* cubic boron nitride: GW (G0W0 from r2SCAN) calculated widest gap near the Fermi level 6.096 eV, calculated gap between filled and empty levels 6.096 eV [observed: band gap = 6.27 eV (β, indirect)]
* zinc-blende ZnSe [F-43m], Ru substituting for Zn, 1 in 16: PBEsol (remark: doubtful) calculated widest gap near the Fermi level 0.299 eV [observed: undoped ZnSe (zincblende, F-43m): band gap = 2.82 eV (0 K)]
* InGaAl4Sb6 [Pm]: HSE06 calculated widest gap near the Fermi level 1.362 eV, calculated gap between filled and empty levels 1.362 eV
* Hf₃TiS₄Se₄ [P3̄m1], neutral O interstitial (Oᵢ), 36-site supercell: HSE06+D3(BJ) calculated widest gap near the Fermi level 0.282 eV, calculated gap between filled and empty levels 0.282 eV
* ScInN₂ [P3m1], Y-on-Sc substitution (Y_Sc) (site 2 of 2), on 1 of 8 sublattice sites: N12-SX calculated widest gap near the Fermi level 2.288 eV, calculated gap between filled and empty levels 2.288 eV
* β-NaFeO2-type magnesium silicon nitride, Cl-on-N substitution (Cl_N) (site 2 of 2), on 1 of 16 sublattice sites: RS-DDH calculated widest gap near the Fermi level 2.921 eV, calculated gap between filled and empty levels 2.731 eV [observed: undoped MgSiN2 (wurtzite-type superstructure, orthorhombic, Pna21): band gap = 5.6 eV (powder, X-ray absorption and emission spectroscopy)]
* Bi₂Fe₄O₉ [Pbam], Cl-on-O substitution (Cl_O) (site 1 of 4), on 1 of 18 sublattice sites: r2SCAN (remark: not the ground state) calculated widest gap near the Fermi level 0.666 eV, calculated gap between filled and empty levels 0.000 eV [observed: undoped Bi2Fe4O9 (mullite-type, Pbam): optical gap = 2.13 eV (powder, direct transition, calcined above 873 K, diffuse reflectance)]
* double perovskite strontium aluminum tantalate [Fm3̄m], In-on-Sr substitution (In_Sr), on 1 of 8 sublattice sites: DD-r2SCANH (remark: doubtful) calculated widest gap near the Fermi level 2.204 eV
* Rb₄TlF₅ [I4], neutral Tl vacancy defect (Vac_Tl), 40-site supercell: r2SCAN+rVV10 calculated widest gap near the Fermi level 3.618 eV, calculated gap between filled and empty levels 0.665 eV
* ZnAlNO [Pca21], As substituting for N, 1 in 8: r2SCAN calculated widest gap near the Fermi level 1.918 eV, calculated gap between filled and empty levels 1.918 eV
* Al₆P₂As₃Sb [Pmm2]: HSE06 calculated widest gap near the Fermi level 1.502 eV, calculated gap between filled and empty levels 1.502 eV
* HfSnO₄ [I4̄m2], neutral O vacancy defect (Vac_O) (next to 1 Hf and 2 Sn), 30-site supercell: HSE06 calculated widest gap near the Fermi level 2.742 eV, calculated gap between filled and empty levels 2.742 eV
* Ca2LaRuO6 [R-3], Fe substituting for Ru, 1 in 4: HSE06 calculated widest gap near the Fermi level 1.877 eV, calculated gap between filled and empty levels 1.877 eV, net spin moment of the cell 12 μB, largest spin moment on one atom 2.997 μB
* Cs2SnCl2I2 [I4/mmm], neutral Cl vacancy, 35-atom cell: HSE06 calculated widest gap near the Fermi level 0.923 eV, calculated gap between filled and empty levels 0.923 eV, net spin moment of the cell 1 μB, largest spin moment on one atom 0.183 μB [observed: undoped Cs2SnCl2I2 (I4/mmm): band gap = 2.62 eV]
* Pb4SnSSe4 [R3m], Cl substituting for S, 1 in 4: HSE06 calculated widest gap near the Fermi level 0.681 eV, calculated gap between filled and empty levels 0.000 eV
* Be₂CdHgTe₄ [I4̄], neutral Te vacancy defect (Vac_Te), 40-site supercell: HSE06 calculated widest gap near the Fermi level 2.188 eV, calculated gap between filled and empty levels 2.188 eV
* potassium sulfite (K₂SO₃) [P3̄m1], Cl-on-O substitution (Cl_O), on 1 of 18 sublattice sites: r2SCAN calculated widest gap near the Fermi level 2.343 eV, calculated gap between filled and empty levels 1.643 eV
* scheelite-type yttrium orthovanadate: GW (G0W0 from r2SCAN) calculated widest gap near the Fermi level 5.009 eV, calculated gap between filled and empty levels 5.009 eV [observed: YVO4 (zircon, I41/amd): band gap = 3.8 eV (single crystal, optical absorption and reflectance)]
* HgCN2 [P21/c], Cd substituting for Hg, 1 in 8: DD-PBE0+SOC calculated widest gap near the Fermi level 3.541 eV, calculated gap between filled and empty levels 3.541 eV
* In₃Al₃P₂As₄ [P3m1]: r2SCAN+D3(BJ)-ATM calculated widest gap near the Fermi level 1.123 eV, calculated gap between filled and empty levels 1.123 eV
* Al₃P₂As [P4̄m2], Pb-on-Al substitution (Pb_Al) (site 4 of 4), on 1 of 24 sublattice sites: HLE16 calculated widest gap near the Fermi level 0.935 eV, calculated gap between filled and empty levels 0.000 eV
* Ag2CdSiS2Se2 [C2]: r2SCAN+D3(BJ) calculated widest gap near the Fermi level 1.162 eV, calculated gap between filled and empty levels 1.162 eV
* ZrTiSi₂O₈ [Cm], Nb-on-Ti substitution (Nb_Ti), on 1 of 4 sublattice sites: HSE06 calculated widest gap near the Fermi level 4.150 eV, calculated gap between filled and empty levels 0.000 eV, net spin moment of the cell 1 μB, largest spin moment on one atom 0.326 μB
* Mg₂CdZnS₄ [P3m1], Ga-on-Cd substitution (Ga_Cd) (site 2 of 2), on 1 of 6 sublattice sites: r2SCAN calculated widest gap near the Fermi level 1.944 eV, calculated gap between filled and empty levels 0.000 eV
* MgZrNb₂O₈ [P2]: WC calculated widest gap near the Fermi level 3.236 eV, calculated gap between filled and empty levels 3.236 eV
* Mg₂BiVO₆ [Cmcm], S-on-O substitution (S_O) (4-fold site), on 1 of 24 sublattice sites: DSH calculated widest gap near the Fermi level 5.274 eV, calculated gap between filled and empty levels 5.274 eV
* BaYF₅ [C2/c]: GW (G0W0 from r2SCAN) calculated widest gap near the Fermi level 10.91 eV, calculated gap between filled and empty levels 10.91 eV
* β-magnesium molybdate, Cu-on-Mo substitution (Cu_Mo) (site 1 of 2), on 1 of 4 sublattice sites: WC calculated widest gap near the Fermi level 1.448 eV, calculated gap between filled and empty levels 0.173 eV [observed: undoped MgMoO4 (C2/m): band gap = 4.97 eV (single crystal, optical absorption edge)]
* calcium orthovanadate (Ca₃V₂O₈) [C2/m], Ir-on-Ca substitution (Ir_Ca) (site 1 of 2), on 1 of 12 sublattice sites: HSE06 (remark: doubtful: the cell's symmetry or starting geometry may have kept it from a lower structure) calculated widest gap near the Fermi level 2.676 eV, calculated gap between filled and empty levels 2.676 eV [observed: undoped Ca3V2O8 (R3c): optical gap = 3.5 eV (fundamental absorption boundary, optical absorption)]
* Li₄SrAs₂ [R3̄m], S-on-As substitution (S_As), on 1 of 14 sublattice sites: PBEsol calculated widest gap near the Fermi level 0.824 eV, calculated gap between filled and empty levels 0.000 eV
* half-Heusler TiPtGe [F4̄3m], Zn-on-Ti substitution (Zn_Ti), on 1 of 8 sublattice sites: HSE06 calculated widest gap near the Fermi level 1.161 eV, calculated gap between filled and empty levels 0.000 eV
* Cs₃RbBr₄ [Cmmm]: r2SCAN calculated widest gap near the Fermi level 4.861 eV, calculated gap between filled and empty levels 4.861 eV